DFT results

| Crystal | Symmetry | Case | Theory | Remark | Result | measured |
|---|---|---|---|---|---|---|
| Ca₃Bi₂Te₆ | #166 | - | vdW-DF-cx | - | formation energy per atom -1.01 eV/atom | - |
| strontium zinc tungstate | #87 | - | a hybrid's calculation of manganese's light (HSE06 ΔSCF on r²SCAN+U's structure, scaled to measurement) | relaxed in a mixed state, so perhaps too high | Mn²⁺ emission energy 1.578 eV | - |
| Cd₂ZnTe₂Se | #36 | - | r²SCAN+rVV10 | - | incompressibility 49 GPa | - |
| Ca₂GeN₂ | #135 | - | DFT (r2SCAN) | - | average volume per atom 15.6 Å³ per atom | - |
| Pt₃Cu₄ | #148 | - | DFT (r2SCAN) | - | calculated E_gap 0.00 eV | - |
| PbSnSe₂ | #166 | - | r²SCAN+rVV10 | - | formation energy per atom -0.55 eV/atom | - |
| BeSnAsP | #9 | vanadium-for-tin substitution | the study of a defect (r²SCAN, against HSE06's band edges) | - | defect formation energy at mid-gap under the most favorable growth conditions 1.63 eV | - |
| ruarsite (RuAsS) | - | neutral sulfur vacancy | r²SCAN+rVV10 | - | vacancy-induced Δμ_tot 0.00 μ_B | - |
| Mg2V2O7 | C2/m | - | hybrid DFT (HSE06) | - | magnetic moment per atom 0.00 μ_B/atom | - |
| CsCl-type caesium fluoride | - | - | DFT (r2SCAN) | - | formation energy per atom -2.79 eV/atom | CsF (B1, Fm-3m): formation enthalpy -530.8 kJ/mol (298 K) |
| Sc₂InSe | #194 | neutral selenium vacancy, Se-rich | DFT (r2SCAN) | - | ΔEf 4.68 eV | - |
| TiNb₃C₃(1 0 0) surface | #221 | - | the study of adsorption in HSE06+D4 (starting from r²SCAN's structures) | - | adsorption energy of hydrogen from HSE06 with the D4 dispersion correction -1.423 eV | - |
| orthorhombic Sr2Si | Pnma | - | DD-r²SCANH with spin-orbit coupling | - | calculated E_gap 0.93 eV | - |
| zinc hexathiohypodiphosphate | #148 | - | r²SCAN+rVV10 | - | formation energy per atom -0.53 eV/atom | - |
| Nd4TiSn3O14 | R-3m | (10-17) surface | DFT (r2SCAN) | may be polar | γ_surf 1.45 J m⁻² | - |
| SrAlTaO₅ | #15 | - | G0W0 with spin-orbit coupling | - | calculated E_gap 6.25 eV | - |
| ordered Ge₀.₄₃₇₅Si₀.₅₆₂₅ | #1 | - | r²SCAN+rVV10 | - | mass per unit volume 3.75 g cm⁻³; formation energy with respect to competing phases 7 meV/atom; E_coh 4.48 eV/atom | - |
| ordered Cd₀.₂Zn₀.₈S(3 1 0) surface | #36 | - | DFT (r2SCAN) | - | γ_surf 0.49 J m⁻² | - |
| Sr₂YAg₅S₆(0 0 1) surface | #12 | - | DFT (r2SCAN) | - | γ_surf 0.51 J m⁻² | - |
| Al₄SnO₇(1 0 0) surface | #31 | - | r²SCAN+rVV10 | edges about 0.7 eV deeper on a face of like energy | electron affinity at the semilocal level 2.48 eV; semilocal ionization energy 6.40 eV | - |
| Sr₂Cu₃Ge₅ | #72 | - | DFT (r2SCAN) | - | formation energy per atom -0.36 eV/atom | - |
| TiMoB(0 1 0) surface | #63 | - | RPBE | - | E_ads(H) from RPBE -0.61 eV | - |
| lithium magnesium germanate(0 1 1) surface | #7 | - | DFT (r2SCAN) | may be polar | γ_surf 1.11 J m⁻² | - |
| Sn4As3 | R-3m | (10-17) surface | DFT (r2SCAN) | - | γ_surf 0.38 J m⁻² | - |
| YAg₆Zn₆ | #71 | - | DFT (r2SCAN) | −1.03 eV and −0.48 eV on other faces | H₂O adsorption energy using the regularized-restored SCAN (r²SCAN) functional -0.97 eV | - |
| ordered Hf₀.₅Ti₁.₅Sb(1 1 2) surface | #107 | - | DFT (r2SCAN) | - | γ_surf 1.35 J m⁻² | - |
| Pd₄Sb₃Te₅(101̄1) surface | #146 | - | DFT (r2SCAN) | on the Te side of (10−11), next to Pd and Te | energy of dissociatively adsorbed H₂ with adjacent fragments, using the r²SCAN functional 0.80 eV | - |
| Cu₂InGaTe₄ | #82 | - | HSE06 with spin-orbit coupling | - | HSE06+SOC band gap 0.96 eV; spin-orbit split-off energy ΔSO (HSE06) 0.746 eV; HSE06 spin splitting at the valence band maximum 0.000 meV; coefficient of the k-linear term in the valence-band-edge spin splitting calculated with HSE06 0.09 eV Å; relative weight of the Rashba component in the HSE06 valence-band-edge spin texture 0.00 %; conduction-band-edge spin splitting calculated with HSE06 0.000 meV | Cu2InGaTe4 (alloy, I-42d): band gap 1.27 eV (film, optical absorption) |
| ZrGe4O10 | P-1 | - | hybrid DFT (HSE06) | - | calculated E_gap 3.99 eV | - |
| Hf2TaGe2 | P4/mbm | - | DFT (r2SCAN) | - | mass per unit volume 12.70 g cm⁻³; E_coh 6.39 eV/atom; density of states at the Fermi energy 0.333 per eV per atom | - |
| Sc₂GeTe₄ | #12 | - | DFT (r2SCAN) | - | mass per unit volume 5.31 g cm⁻³; formation energy with respect to competing phases 53 meV/atom; E_coh 4.00 eV/atom | - |
| Cu3PSe4 | Pmn21 | (010) surface | the study of adsorption in HSE06 (starting from r²SCAN's structures) | at this coverage | H adsorption energy (HSE06) 0.79 eV | - |